When PdPtSi2 in P21/m, #11 ([100] axis strained uniaxially by -1.5%) is calculated with LAK, the DOS within ~0.2 eV of E_F is 0.218 states/eV per atom.
We ran PBEsol on Pd6GeSi2 in P-62m (+0.5% uniaxial strain along [11-20]) and found that its DOS within ~0.2 eV of E_F is 0.224 states/eV per atom, its strain energy is 0.113 meV/atom and its uniaxial stress σ (positive in tension) is 0.512 GPa.
When a two-dimensional structure of AsBrW is calculated with PW91 (remark: doubtful), the DOS within ~0.2 eV of E_F is 0.218 states/eV per atom.
We ran AM05 on CdSn3O4 in P3m1 (on the lattice of CdZn3O4) and found that its DOS within ~0.2 eV of E_F is 0.317 states/eV per atom.
We ran PBE on CaO2RuS in P4/mmm, #123 and found that its DOS within ~0.2 eV of E_F is 0.558 states/eV per atom and its spin polarization ratio near the Fermi energy is 17.62 %.
When MoN4NbTi2 in P3m1, #156 ([1-100] axis strained uniaxially by -0.5%) is calculated with TPSS, the DOS within ~0.2 eV of E_F is 0.635 states/eV per atom.
We ran PBEsol on O2PtS2Sr2 in Imm2, #44 ([001] axis strained uniaxially by +1%) (remark: doubtful) and found that its DOS within ~0.2 eV of E_F is 0.145 states/eV per atom.
When Hf2Se6Ti in R-3, #148 ([11-20] axis strained uniaxially by +2.4%) is calculated with vdW-DF (remark: doubtful), the DOS within ~0.2 eV of E_F is 0.089 states/eV per atom.
When TaCo in P-6m2 is calculated with PBE, the DOS within ~0.2 eV of E_F is 1.288 states/eV per atom, the average electron speed at the Fermi level is 2.766 10⁵ m/s, the spin polarization ratio near the Fermi energy is -25.80 % and the largest on-site spin moment is 0.859 μ_B.
We ran LDA on Ga3Li in Pm-3m, #221 (biaxial ε_∥ = -1.6%, (111) plane) and found that its DOS within ~0.2 eV of E_F is 0.324 states/eV per atom, its strain energy is 1.980 meV/atom and its ⟨σ_∥⟩ (tension positive) is -1.516 GPa.
We ran PBE+D2 on alpha-Mg and found that its DOS within ~0.2 eV of E_F is 0.402 states/eV per atom.
When SnVS3Se in P3m1 (at 6 GPa) is calculated with PBE+D3(BJ), the DOS within ~0.2 eV of E_F is 0.448 states/eV per atom, the spin polarization ratio near the Fermi energy is -45.81 % and the largest on-site spin moment is 0.444 μ_B.
When PdPt3 in Pm-3m, #221 ([110], [001] shear strain component = +1.2%) is calculated with PBE, the DOS within ~0.2 eV of E_F is 1.876 states/eV per atom, the strain energy is 0.478 meV/atom and the shearing stress (τ) is 0.871 GPa.
We ran LDA on TiReS3Se in P3m1 and found that its DOS within ~0.2 eV of E_F is 0.651 states/eV per atom.
When O3S3W2 in Cmm2, #35 (under 2 GPa pressure) is calculated with rev-vdW-DF2, the DOS within ~0.2 eV of E_F is 0.125 states/eV per atom.
We ran PBEsol+SOC on SSeTa2 in P-6m2, #187 and found that its DOS within ~0.2 eV of E_F is 0.648 states/eV per atom and its average electron speed at the Fermi level is 5.028 10⁵ m/s.
We ran WC on Co3Cu in Cmmm, #65 and found that its DOS within ~0.2 eV of E_F is 1.179 states/eV per atom, its average electron speed at the Fermi level is 2.640 10⁵ m/s, its spin polarization ratio near the Fermi energy is -71.61 % and its largest on-site spin moment is 1.694 μ_B.
We ran PBEsol on Ni3In2PBr in R3m (-1% biaxial strain in the (0001) plane) and found that its DOS within ~0.2 eV of E_F is 0.467 states/eV per atom, its strain energy is 1.742 meV/atom and its ⟨σ_∥⟩ (tension positive) is -1.581 GPa.
We ran r²SCAN on Co2LaSi2Y in P4mm, #99 (under 6 GPa pressure) and found that its DOS within ~0.2 eV of E_F is 0.690 states/eV per atom.
When V2W3 in C2/m, #12 (+3.6% axial strain along [001] at fixed cross-section) is calculated with PBE, the DOS within ~0.2 eV of E_F is 0.629 states/eV per atom.
We ran LDA on Se2Zr in Fm-3m, #225 (remark: doubtful) and found that its DOS within ~0.2 eV of E_F is 0.500 states/eV per atom.
When NbSnSe2Te2 in P-6m2 (at 3 GPa) is calculated with PBE, the DOS within ~0.2 eV of E_F is 0.506 states/eV per atom.
When rock-salt AgF in Fm-3m is calculated with LDA (remark: doubtful), the DOS within ~0.2 eV of E_F is 0.256 states/eV per atom.
We ran PBEsol on L12 FePd3 in Pm-3m, #221 and found that its DOS within ~0.2 eV of E_F is 0.880 states/eV per atom, its average electron speed at the Fermi level is 3.032 10⁵ m/s, its spin polarization ratio near the Fermi energy is -44.74 % and its largest on-site spin moment is 3.200 μ_B. In experiments on it, the ordered moment is 2.73 μB (ordered AuCu3 type, for Fe).
When Al2Mo3Nb3 in Pmm2, #25 ([100] axis strained uniaxially by +1.6%) is calculated with WC, the DOS within ~0.2 eV of E_F is 0.940 states/eV per atom.
When a two-dimensional structure of NiO is calculated with PBEsol, the DOS within ~0.2 eV of E_F is 0.702 states/eV per atom, the spin polarization ratio near the Fermi energy is -37.86 % and the largest on-site spin moment is 0.851 μ_B.
We ran r²SCAN on Ge2NiPd in Pmn21, #31 (biaxial ε_∥ = -3%, (001) plane) and found that its DOS within ~0.2 eV of E_F is 0.330 states/eV per atom, its strain energy is 19.12 meV/atom and its ⟨σ_∥⟩ (tension positive) is -6.859 GPa.
When NiRu3 in Immm, #71 is calculated with PBEsol, the DOS within ~0.2 eV of E_F is 1.116 states/eV per atom and the average electron speed at the Fermi level is 3.445 10⁵ m/s.
When Fe4MnPd5 in P2/m, #10 (in the unit cell of MnFe4Ni5) is calculated with PBE, the DOS within ~0.2 eV of E_F is 0.758 states/eV per atom, the spin polarization ratio near the Fermi energy is 14.91 % and the largest on-site spin moment is 2.653 μ_B.
When B2 HfCo in Pm-3m is calculated with PBE (remark: doubtful), the DOS within ~0.2 eV of E_F is 0.837 states/eV per atom, the spin polarization ratio near the Fermi energy is 3.25 %, the isotropically averaged Drude plasma energy is 5.002 eV and the direction-averaged resistivity scaling figure of merit (ρ_0λ) is 9.794 10⁻¹⁶ Ω m².
We ran LDA on AgCu2Ni in P2, #3 and found that its DOS within ~0.2 eV of E_F is 0.500 states/eV per atom.
When CsCl-type MgPd in Pm-3m is calculated with PBE, the DOS within ~0.2 eV of E_F is 0.426 states/eV per atom.